Computed values

* CoNiGe4 (R-3m), neutral Co vacancy, 24-atom cell, from the pure elements: DFT-PBE (remark: doubtful: it includes the strain energy of another functional's geometry) formation energy 0.90 eV
* MgHgSeTe (R3m), (11-20) surface, 4.4 Å film: DFT-PBE electron affinity (EA) 3.40 eV
* orthorhombic IrRuO₄ (Cmmm), biaxially strained by -1.5% in the (100) plane (tetragonal {110}): LAK density of states within about 0.4 eV of the Fermi energy 0.459 states/eV per atom
* rhombohedral ordered Cd₀.₅Zn₀.₅Te (R3m), antimony atom occupying a tellurium lattice site (next to 3 Cd and 1 Zn), site fraction 1/14: DFT-PBE computed widest band gap in the vicinity of the Fermi level 0.457 eV, computed HOMO-LUMO gap 0.000 eV
* AlB2-type TiB₂ (P6/mmm): DFT-PBE density of states within about 0.4 eV of the Fermi energy 0.135 states/eV per atom, polarization-averaged intraband plasma energy 3.672 eV, in-plane Drude plasma frequency 3.772 eV, intraband plasma energy for polarisation parallel to the c axis 3.463 eV, (ρλ)_avg over directions 21.98 10⁻¹⁶ Ω m², ρλ figure of merit for basal-plane transport 20.16 10⁻¹⁶ Ω m²
* tetragonal ordered W₀.₇₅Mo₀.₂₅O₃ (P4): DFT-PBE lattice parameter along the a axis 5.309 Å, lattice constant c 8.050 Å
* ZrTi3SO7 (Cm): revPBE (remark: doubtful: it includes the strain energy of another functional's geometry) ΔH_mix relative to ZrTi₃O₈ (Cm) and ZrTi₃S₈ (Cm) 92.07 meV/atom
* tetragonal Sn₂AuCu₂Ag (I4mm), (100) facet, film 8.2 angstroms in thickness: PBE+D3(BJ) computed bandgap 0.00 eV
* orthorhombic TiHfGe₂Si₂ (F222), (110) facet, film 6.6 angstroms in thickness: AM05 (remark: doubtful: it includes the strain energy of another functional's geometry) surface formation energy 1.78 J/m²
* zinc-blende Si₀.₅Ge₀.₅, (110) facet, H-terminated 5.9 Å slab: HSE06@PBE computed bandgap 2.17 eV; vs measured: Si0.5Ge0.5 (alloy, amorphous): optical gap = 1.43 eV (film, hydrogenated a-Si,Ge:H, about 50 at.% Ge, magnetron sputtered, Tauc plot)
* orthorhombic CuNi₂Co (Pmm2): DFT-PBEsol enthalpy of formation 0.06 eV per atom
* hexagonal PtMn₃ (P6₃/mmc), (0001) facet, film 5.9 angstroms in thickness: DFT-PBEsol (remark: doubtful) computed bandgap 0.00 eV; vs measured: bulk PtMn3 (cubic L1_2, Pm-3m): band gap = 0 eV (metallic, no gap)
* monoclinic Ge₂SiC₃ (Cm), (010) facet, film 6.4 angstroms in thickness: DFT-PBE electron affinity (EA) 4.41 eV
* rhombohedral Al₅GaN₆ (R3), magnesium atom occupying an aluminum lattice site (site 3 of 3), site fraction 1/20: DFT-r2SCAN (remark: doubtful: it includes the strain energy of another functional's geometry) substitutional energy 3.68 eV
* orthorhombic TiTa₂HfO₈ (Cmm2): optB88-vdW+U net magnetic moment μ 0.15 Bohr magnetons per atom
* Ti2CoAl3 (P4mm), (110) surface, 8.2 Å film: DFT-PBEsol E_vac − EF 4.21 eV
* rhombohedral AlBN₂ (R3m): DFT-PBE volume per atom 8.3 Å³/atom
* orthorhombic ordered Ta₅Ge₁.₅Si₁.₅ (Fmm2), neutral germanium-site vacancy (next to 1 Si and 8 Ta), 32-site supercell, all Δμ = 0 relative to the elemental phases: revTPSS (remark: doubtful: it includes the strain energy of another functional's geometry) formation energy 2.68 eV
* awaruite (FeNi₃), (111) facet, film 4.1 angstroms in thickness: MACE-MPA-0 (machine-learned potential) surface formation energy 1.85 J/m²
* orthorhombic AlIn₂N₃ (Cmc2₁): DFT-PBE lattice parameter along the a axis 3.405 Å, b-axis lattice constant 17.93 Å, lattice constant c 5.517 Å
* D022 Al₃Nb, zirconium atom occupying a niobium lattice site, site fraction 1/9: DFT-PBEsol substitutional energy -0.05 eV
* In2NP, (100) film, about 8 Å thick (on the ordered crystal's own axes), with As for the outermost P: DFT (LDA) computed smallest direct gap 0.906 eV
* cassiterite (SnO₂), (001) facet, film 6.4 angstroms in thickness: DFT-PBE electron affinity (EA) 6.01 eV; vs measured: SnO2 (P42/mnm): electron affinity = 4.8 eV
* ZnO (F-43m): DFT-r2SCAN shear modulus (VRH average) 41.09 GPa, polycrystalline Young's modulus (Hill) 113.0 GPa, C11 176.2 GPa, C12 136.9 GPa, C44 67.02 GPa; vs measured: ZnO (P63mc): Young's modulus = 127 GPa; ZnO (zincite, P63mc): shear modulus = 46.3 GPa (298 K, isotropic average, constant electric field)